First-principles data

We ran HSE06+D3 on zinc blende CdSe and found that its formation energy per atom is -0.69 eV atom⁻¹. When CdSe (α (hexagonal), P63mc) is measured, the formation enthalpy is -136 kJ/mol (298 K). When NbPt6Ga (space group Fm-3m) is calculated with r2SCAN meta-GGA, the formation energy per atom is -0.55 eV atom⁻¹. When Cr2MgSe4 (space group Fd-3m, cubic) is calculated with r²SCAN+rVV10, the formation energy per atom is -1.02 eV atom⁻¹. When Li2Zn(CO3)2 (space group R-3) is calculated with r²SCAN+rVV10, the formation energy per atom is -1.84 eV atom⁻¹. When VMn2B4 (space group Immm) is calculated with r2SCAN meta-GGA, the formation energy per atom is -0.63 eV atom⁻¹. We ran r²SCAN+U on Na3MoO4 (space group Pmn21) and found that its formation energy per atom is -1.96 eV atom⁻¹. When AgCuZnSnTe4 (space group I-4) is calculated with r2SCAN meta-GGA, the formation energy per atom is -0.27 eV atom⁻¹. When CrSc3Mg2S8 (space group R-3m, rhombohedral) is calculated with r2SCAN meta-GGA, the formation energy per atom is -1.84 eV atom⁻¹. We ran r2SCAN meta-GGA on Sr3GaB3O9 (space group R-3, rhombohedral) and found that its formation energy per atom is -2.89 eV atom⁻¹. When Cu6SrAs4 (space group I4/mmm, tetragonal) is calculated with r2SCAN meta-GGA, the formation energy per atom is -0.26 eV atom⁻¹. When MnP-type IrSi (space group Pnma) is calculated with r2SCAN meta-GGA, the formation energy per atom is -0.73 eV atom⁻¹. Experimentally, it has a formation enthalpy of -128.8 kJ/mol (powder, high-temperature direct synthesis calorimetry). When BeAl2SiN4 (space group I-4) is calculated with r²SCAN+rVV10, the formation energy per atom is -1.53 eV atom⁻¹. When Mn3O4 (space group I41/amd, tetragonal) is calculated with r2SCAN meta-GGA, the formation energy per atom is -2.08 eV atom⁻¹. Experiment gives it a formation enthalpy of -1387 kJ/mol (298 K). When Sc2O2S (space group P63/mmc, hexagonal) is calculated with r²SCAN+rVV10, the formation energy per atom is -3.39 eV atom⁻¹. In the lab, it shows a formation enthalpy of -1828 kJ/mol (hexagonal, 298 K). When h-Al2Ti is calculated with r2SCAN meta-GGA, the formation energy per atom is -0.47 eV atom⁻¹. We ran r²SCAN+rVV10 on SrP3 (space group C2/m, monoclinic) and found that its formation energy per atom is -0.79 eV atom⁻¹. We ran optB86b-vdW on Sn2Te3 (space group R-3m, rhombohedral) and found that its formation energy per atom is -0.21 eV atom⁻¹. We ran DFT (PBEsol) on MnFe2Al3 (space group P4/mmm) and found that its formation energy per atom is -0.29 eV atom⁻¹. When YInO3 (space group P63cm) is calculated with r2SCAN meta-GGA, the formation energy per atom is -2.86 eV atom⁻¹. We ran r2SCAN meta-GGA on Pb4LiRb3 (space group Cmcm, orthorhombic) and found that its formation energy per atom is -0.37 eV atom⁻¹. When VMnGa5 (space group P4/mbm) is calculated with r2SCAN meta-GGA, the formation energy per atom is -0.18 eV atom⁻¹. We ran r2SCAN meta-GGA on Rh2As (space group Fm-3m, cubic) and found that its formation energy per atom is -0.53 eV atom⁻¹. We ran r2SCAN meta-GGA on MoZrN (space group P4/nmm, tetragonal) and found that its formation energy per atom is -1.27 eV atom⁻¹. When NbZrLi4Te2O12 (space group P1, triclinic) is calculated with r2SCAN meta-GGA, the formation energy per atom is -2.16 eV atom⁻¹.